r²SCAN+rVV10 predicts that cubic FeAg3 (space group Pm-3m, No. 221) (remark: not the ground state) has a DOS within ~0.2 eV of E_F of 1.169 states/eV per atom, an average band velocity magnitude at E_F of 2.952 10⁵ m/s, a near-E_F spin polarization of -74.71 % and a maximum local spin moment of 3.226 Bohr magnetons.
PET-MAD-S 1.6 (machine-learned potential) predicts that orthorhombic W3Mo3B2P2 (space group Amm2, No. 38) (remark: without LO-TO splitting) has an ω_max(Γ) of 641 cm^-1.
LDA gives monoclinic ScSb3SeTe5 (space group Cm, No. 8) a ΔE_f of -0.4 eV per atom.
vdW-DF-C09 gives orthorhombic Nb3MoS8 (space group Pmm2, No. 25) (+2% uniaxial strain along [001], other dimensions held) an energy difference ΔE with respect to the unstrained lattice of 4.320 meV/atom and an applied uniaxial stress (σ > 0 for tension) of 3.764 GPa.
PBE gives HfTaSiGe (space group Pmm2) a ΔE_f of -0.3 eV per atom.
r2SCAN gives α-NiS (space group P63/mmc, No. 194) (started as P63mc) a ΔE_f of -0.4 eV per atom. When it is measured, the formation enthalpy is -92.8 kJ/mol, or -0.481 eV/atom (NiAs type, 298 K).
rVV10 predicts that alpha-MoCl3 (space group C2/m) has an a-axis length of 6.148 Å, a lattice parameter b of 9.855 Å, a c-axis length of 6.303 Å, a density of 3.695 g cm⁻³, a mean nearest-neighbor separation of 2.433 Å and a conventional unit cell angle β of 107.8 °. As measured, it has a = 6.112, b = 9.782, c = 6.315 Å (300 K, powder X-ray diffraction, on the paper's own axes) and a density of 3.74 g/cm³ (α).
PET-OMAD-S (machine-learned potential) gives tetragonal PtS (+3.6% shear strain between [110] and [001]) an energy difference ΔE with respect to the unstrained lattice of 1.888 meV/atom and a shear stress τ of 0.812 GPa.
MEAM (force field) predicts that orthorhombic PdNi6 (space group Immm, No. 71) (-0.8% biaxial strain in the (010) plane) has an atomic volume of 12 A^3/atom.
LDA predicts that beta-Ag2Te (space group P21/c, No. 14) (-0.75% biaxial strain in the (001) plane) has a DOS within ~0.4 eV of E_F of 0.152 states/eV per atom.
PBEsol predicts that cubic KPbCl3 has a bulk modulus B of 25 GPa.
PBE predicts that hexagonal Co4GeAs (space group P-6m2, No. 187) has a calculated band gap of 0.0 eV.
MACE-MPA-0 (machine-learned potential) gives monoclinic CsCuH4SO5 (space group Cm, No. 8) an atomic volume of 14 A^3/atom.
PBEsol predicts that Sn3SiO8 (space group Cmmm) (+3% uniaxial strain along [001]) has a calculated band gap of 0.7 eV.
PBE predicts that SiGe7 (space group Pmm2) (+2% biaxial strain in the (100) plane) has a longest Ge–X distance (X = first-shell neighbor) of 2.537 Å and an out-of-plane strain normal to (100) of -1.005 %.
PBE predicts that scheelite LaNbO4 (+0.75% biaxial strain in the (001) plane) has an out-of-plane strain normal to (001) of -0.663 %.